DFT results

At the TM level, an iridium dopant on a titanium site in antiferrodistortive strontium titanate (1 in 8) shows a calculated largest gap near EF of 0.993 eV and a calculated energy of the lowest unoccupied state relative to the highest occupied state of 0.000 eV. Measurements on undoped SrTiO3 (perovskite, I4/mcm) find a band gap of 3.22 eV (single crystal, 8 K, photoluminescence). According to HSE06 hybrid DFT, an antimony dopant on a tellurium site in MgZn3Se3Te (P3m1) (1 in 4) (remark: doubtful) has a calculated largest gap near EF of 0.903 eV, a net spin magnetisation per cell of 0.000 Bohr magnetons and a highest spin moment of any atom of 0.000 Bohr magnetons. According to AM05, neutral antisite silver on the rubidium sublattice in rubidium scandium silver fluoride Rb2ScAgF6 (Fm-3m) (30-atom cell) (remark: doubtful: the cell's symmetry or starting geometry may have kept it from a lower structure) has a calculated largest gap near EF of 1.491 eV and a calculated energy of the lowest unoccupied state relative to the highest occupied state of 1.491 eV. At the HSE06+D3(BJ) level, a neutral Zr-on-Hf antisite (site 3 of 4) in Hf4ZrSSe9 (P3m1) (45-atom cell) shows a calculated largest gap near EF of 1.061 eV and a calculated energy of the lowest unoccupied state relative to the highest occupied state of 1.061 eV. At the DFT-LDA level, the gallium aluminum phosphide Ga2AlP3 (P3m1) shows a calculated largest gap near EF of 1.376 eV and a calculated energy of the lowest unoccupied state relative to the highest occupied state of 1.376 eV. According to HSE06 hybrid DFT, a neutral fluorine vacancy in ordered Ba0.75Ca0.25F2 (I4/mmm) (24-atom cell) has a calculated largest gap near EF of 6.509 eV, a calculated energy of the lowest unoccupied state relative to the highest occupied state of 1.012 eV, a net spin magnetisation per cell of 1 Bohr magnetons and a highest spin moment of any atom of 0.034 Bohr magnetons. At the HISS level, a molybdenum dopant on a tantalum site in M'-gadolinium tantalate (12.5% Mo) (remark: doubtful) shows a calculated largest gap near EF of 3.262 eV. At the HSEsol level, a neutral selenium interstitial in ordered GeS0.25Se0.75 (Pm) (32-atom cell) shows a calculated largest gap near EF of 1.296 eV and a calculated energy of the lowest unoccupied state relative to the highest occupied state of 1.296 eV. Experimentally, GeS0.25Se0.75 (alloy, Pnma) has a band gap of 1.27 eV (nanostructure, diffuse reflectance). At the HSE06 hybrid DFT level, a molybdenum dopant on an aluminum site in magnesium aluminate spinel (Fd-3m) (1 in 16) shows a calculated largest gap near EF of 3.815 eV, a calculated energy of the lowest unoccupied state relative to the highest occupied state of 3.815 eV and a net spin magnetisation per cell of 3 Bohr magnetons. According to LC-ωPBE, a tellurium dopant on a sulfur site (site 6 of 8) in AsS2 (P21) (2.08% Te) has a calculated largest gap near EF of 6.549 eV and a calculated energy of the lowest unoccupied state relative to the highest occupied state of 6.549 eV. At the HSE06 hybrid DFT level, Sc2GeSe4 (I41/amd) shows a calculated largest gap near EF of 1.323 eV and a calculated energy of the lowest unoccupied state relative to the highest occupied state of 1.323 eV. At the vdW-DF2 level, a neutral hydrogen vacancy (6-fold site) in a sheet of LaH2Cl (72-atom cell) shows a calculated largest gap near EF of 1.885 eV and a calculated energy of the lowest unoccupied state relative to the highest occupied state of 0.606 eV. According to CAM-B3LYP, a neutral O vacancy (site 3 of 3) in La2HfO5 (C2/c) (48-atom cell) has a calculated largest gap near EF of 3.918 eV and a calculated energy of the lowest unoccupied state relative to the highest occupied state of 3.834 eV. According to HSE06 hybrid DFT, a neutral oxygen vacancy (6-fold site) in KH3O2 (P21/c) (24-atom cell) has a calculated largest gap near EF of 6.191 eV and a calculated energy of the lowest unoccupied state relative to the highest occupied state of 6.191 eV. At the HSE06 hybrid DFT level, a germanium dopant on a gallium site in ordered In0.75Ga0.25P (P-4m2) (1 in 4) shows a calculated largest gap near EF of 1.009 eV and a calculated energy of the lowest unoccupied state relative to the highest occupied state of 0.000 eV. As measured, In0.75Ga0.25P (P63mc) has a band gap of 1.6 eV (nanostructure, 10 K, photoluminescence assigned to band-to-band emission). According to r²SCAN+D3(BJ)-ATM, Zr2Sn4S5ClSe6 (Pm) (close pair) has a calculated largest gap near EF of 0.201 eV and a calculated energy of the lowest unoccupied state relative to the highest occupied state of 0.000 eV. According to HSE06@PBE, a cadmium dopant on a lithium site in antifluorite lithium sulfide (Fm-3m) (1 in 32) has a calculated largest gap near EF of 3.261 eV, a calculated energy of the lowest unoccupied state relative to the highest occupied state of 0.776 eV, a net spin magnetisation per cell of 1 Bohr magnetons and a highest spin moment of any atom of 0.160 Bohr magnetons. According to r²SCAN0, the scandium manganese oxide ScMnO3 (P21/c) (remark: not the ground state) has a calculated largest gap near EF of 3.632 eV, a calculated energy of the lowest unoccupied state relative to the highest occupied state of 3.632 eV and a highest spin moment of any atom of 3.812 Bohr magnetons. Experiment gives ScMnO3 (hexagonal YMnO3 type, P63cm) an ordered moment of 4 μB (for Mn, approximate, neutron diffraction). At the HSE06 hybrid DFT level, Sc substituting for Cu in SrCu2O2 (I41/amd) (1 in 12) shows a calculated largest gap near EF of 1.669 eV and a calculated energy of the lowest unoccupied state relative to the highest occupied state of 0.783 eV. As measured, undoped SrCu2O2 (I41/amd) has a band gap of 3.3 eV. At the HSE06 hybrid DFT level, Al substituting for Zn in Cd3ZnSe4 (Pmm2) (1 in 4) shows a calculated largest gap near EF of 1.512 eV and a calculated energy of the lowest unoccupied state relative to the highest occupied state of 0.000 eV. At the optB86b-vdW level, Re substituting for Ag in chalcopyrite AgAlS2 (I-42d) (1 in 8) shows a calculated largest gap near EF of 1.096 eV and a calculated energy of the lowest unoccupied state relative to the highest occupied state of 0.170 eV. Experimentally, undoped AgAlS2 (chalcopyrite, I-42d) has a band gap of 3.13 eV. At the HSE06 hybrid DFT level, Al substituting for Zn in LiZn2GaO4 (I-42m) (1 in 8) shows a calculated largest gap near EF of 3.325 eV and a calculated energy of the lowest unoccupied state relative to the highest occupied state of 0.000 eV. At the CAM-B3LYP level, neutral antisite zinc on the cadmium sublattice (site 1 of 2) in Cd3ZnS2Se2 (Cmm2) (32-atom cell) shows a calculated largest gap near EF of 4.382 eV and a calculated energy of the lowest unoccupied state relative to the highest occupied state of 4.382 eV. At the evGW0@r²SCAN level, a chromium dopant on an aluminum site in rhombohedral BiAlO3 (R3c) (1 in 8) shows a calculated largest gap near EF of 3.213 eV and a calculated energy of the lowest unoccupied state relative to the highest occupied state of 3.213 eV. At the WC level, a sheet of Mo5S7SeTe2 shows a calculated largest gap near EF of 1.378 eV and a calculated energy of the lowest unoccupied state relative to the highest occupied state of 1.378 eV. According to TASK, a zinc dopant on a cadmium site in cadmium germanium nitride (CdGeN2) (I-42d) (1 in 10) has a calculated largest gap near EF of 1.871 eV and a calculated energy of the lowest unoccupied state relative to the highest occupied state of 1.871 eV. According to r²SCAN50, a phosphorus dopant on an arsenic site (4-fold site) in sodium calcium aluminum arsenide Na3Ca3AlAs4 (P63mc) (1 in 16) has a calculated largest gap near EF of 3.659 eV and a calculated energy of the lowest unoccupied state relative to the highest occupied state of 3.659 eV. According to B3PW91, SnGeSSe3 (P3m1) has a calculated largest gap near EF of 1.042 eV and a calculated energy of the lowest unoccupied state relative to the highest occupied state of 1.042 eV. At the RS-DDH level, C substituting for N (5-fold site) in Mg3N2 (P63/mmc) (1 in 28) (remark: doubtful) shows a calculated largest gap near EF of 1.468 eV and a calculated energy of the lowest unoccupied state relative to the highest occupied state of 1.468 eV. Experiment gives undoped Mg3N2 (Ia-3) a band gap of 2.8 eV. According to mTASK, a neutral oxygen vacancy (site 2 of 4) in BaThP2O8 (C2/c) (48-atom cell) has a calculated largest gap near EF of 4.620 eV and a calculated energy of the lowest unoccupied state relative to the highest occupied state of 4.620 eV. At the sX-LDA level, Re substituting for Lu in fergusonite LuNbO4 (C2/c) (1 in 4) shows a calculated largest gap near EF of 1.503 eV, a calculated energy of the lowest unoccupied state relative to the highest occupied state of 1.103 eV, a net spin magnetisation per cell of 2 Bohr magnetons and a highest spin moment of any atom of 2.408 Bohr magnetons. At the HSE06 hybrid DFT level, a mercury dopant on a cadmium site (next to 2 Se and 2 Te) in MgCd2SeTe2 (Imm2) (1 in 10) shows a calculated largest gap near EF of 1.686 eV and a calculated energy of the lowest unoccupied state relative to the highest occupied state of 1.686 eV.